First-principles data

* SnHg3S4 (space group P-43m): PBEsol volume 27.1 Å³ per atom
* C16H6N4O4 (space group P2_1), under 4.5 GPa pressure: PET-OMAD-S+D3(BJ) (machine-learned potential) lowest optical phonon at the zone centre (negative if imaginary) 39.31 cm⁻¹
* tungsten germanide W5Ge3 (space group I4/mcm), (001) plane strained biaxially by -3%, remaining dimensions unchanged: PBEsol density of states within about 0.4 eV of the Fermi level 0.598 states/eV per atom, energy relative to the unstrained cell 59.29 meV/atom, mean in-plane stress, positive in tension -22.48 GPa
* zinc silicon diphosphide (ZnSiP2) (space group Pna2_1): HSE06 energy of formation -0.37 eV per atom [experiment: ZnSiP2 (I-42d): formation enthalpy = -123.9 kJ/mol]
* strontium zinc yttrium telluride SrZn2YTe4 (space group P2/m): HSE06 elastic Debye temperature 158.0 K
* Fe2InSi (space group P4/mmm): WC volume 12.8 Å³ per atom
* barium lead hafnium oxide BaPbHf2O6 (space group Pmm2): SevenNet-l3i5 (machine-learned potential) lowest optical phonon at the zone centre (negative if imaginary) 34.34 cm⁻¹
* NbSeS (space group P-3m1), P-3m1 configuration, 38% heteroatomic pairs: LDA (remark: doubtful: it includes the strain energy of another functional's geometry) energy relative to the P-3m1 order with 25% unlike pairs -1.812 meV/atom
* SiIBr2 (space group C2/m): MACE-MPA-0+D3(BJ) (machine-learned potential) lowest optical phonon at the zone centre (negative if imaginary) 24.36 cm⁻¹
* magnesium niobium oxide MgNbO3 (space group Cmcm): PBEsol density of states within about 0.2 eV of the Fermi level 0.157 states/eV per atom
* α-tin(II) selenide, under uniaxial strain of +0.75% in the [001] direction: HSE06 calculated band gap 1.10 eV [experiment: unstrained SnSe (orthorhombic (GeS-type, Pnma)): band gap = 0.89 eV (single crystal, 300 K, optical absorption)]
* Ti5Ge3O (space group P6_3/mcm): N12 energy of formation -1.31 eV per atom